Simulation summary

We ran PBEsol on hexagonal Laves phase PuOs2 (+2.25% shear strain between [1-100] and [11-20]) and found that its total magnetic moment per atom is 1.5 Bohr magnetons per atom. When OsGa2 [Fddd] is calculated with r2SCAN, the ΔE_f is -0.2 eV/atom. When Mn2Pt2Ni7 [C2/m, #12] is calculated with PET-OMat-S (machine-learned potential), the bulk elastic modulus is 175 GPa. When B2 VRu [Pm-3m] (+2.4% uniaxial strain along [111]) is calculated with r2SCAN, the a-axis length is 2.995 angstrom, the D_calc is 9.399 g/cm³, the average nearest-neighbour interatomic distance is 2.576 angstrom, the d_min(Ru–first shell) is 2.576 angstrom, the longest Ru–neighbour distance in the first coordination sphere is 2.648 angstrom and the mean transverse strain ε_trans is -0.760 %. As measured, unstrained VRu (Pm-3m) has a = 3.003 Å (polycrystal, X-ray diffraction). We ran r2SCAN on Ag3Cu [Pmmn, #59] and found that its ΔE_f is 0.1 eV/atom. We ran PET-OMAD-S+D3(BJ) (machine-learned potential) on Y5Sc3As2P6 [R-3m] and found that its volume per atom is 20 Å3/atom. When SiTe [P63mc] is calculated with LDA, the volume per atom is 29 Å3/atom. We ran rVV10 on C20H17ClN2O4 [P1, #1] (at 2 GPa) and found that its computed bandgap is 3.0 eV. When ScTa6Nb2 [P-3m1, #164] is calculated with SCAN+rVV10, the computed bandgap is 0.0 eV. We ran r²SCAN+D4 on RbMg4Sb3 [P4/mmm] (+0.5% uniaxial strain along [001]) and found that its volume per atom is 31 Å3/atom. When KS [P63/mmc, #194] (started as NiAs type) is calculated with optB88-vdW, the mean density of states in a window of roughly ±0.2 eV centred on E_F is 1.192 states/eV per atom, the average Fermi velocity is 2.648 10⁵ m/s and the energy relative to the P-62m phase is 487.4 meV atom⁻¹. We ran r2SCAN on In3Al2As5 [R3m] (on the lattice of In3Al2Sb5) and found that its optical reflectance for 589 nm light is 41.15 %, its real refractive index (589 nm) is 3.607, its optical constant k at λ = 589 nm is 1.814, its real refractive index (193 nm) is 0.956 and its optical constant k at λ = 193 nm is 2.050.